DFT results

formula  symmetry  case  theory  remark  volume [Å³/atom]  measured
B3SbAs2  Imm2, #44  -  DFT-PBEsol  -  15.0  -
ZrCo2Si2  Fmmm  -  PET-OMAD-S (machine-learned potential)  -  13.1  -
K  Im-3m, #229  under 1 GPa  DFT-PBEsol  -  58.8  K (Im-3m) at ambient pressure: volume 71.77 Å³/atom (66 K, diffraction)
B20 PtAl  P213  at 2.5 GPa  MEAM (force field)  -  14.3  -
RbLiO  P4/nmm  -  DFT-PBEsol  doubtful  16.2  RbLiO (Pnma): volume 17.11 Å³/atom (diffraction)
Heusler ZrCu2Al  -  -  EAM (force field)  -  15.2  -
HfNiGe  F-43m, #216  -  DFT (LDA)  -  15.7  -
NaNCO  R3m, #160  -  WC  -  14.6  volume 13.93 Å³/atom (diffraction)
beta-Li3Sb  -  uniaxially strained by +1% along [111]  PET-MAD-S 1.6 (machine-learned potential)  -  17.6  unstrained Li3Sb (Fm-3m): volume 17.64 Å³/atom (diffraction)
Sc3PbC  Pm-3m, #221  -  MS2  -  18.9  -
CrB-type NbB  -  -  DFT-r2SCAN  -  11.4  volume 11.39 Å³/atom (diffraction)
Zr2CN  P4/mmm  -  PET-OMAD-S (machine-learned potential)  -  12.2  -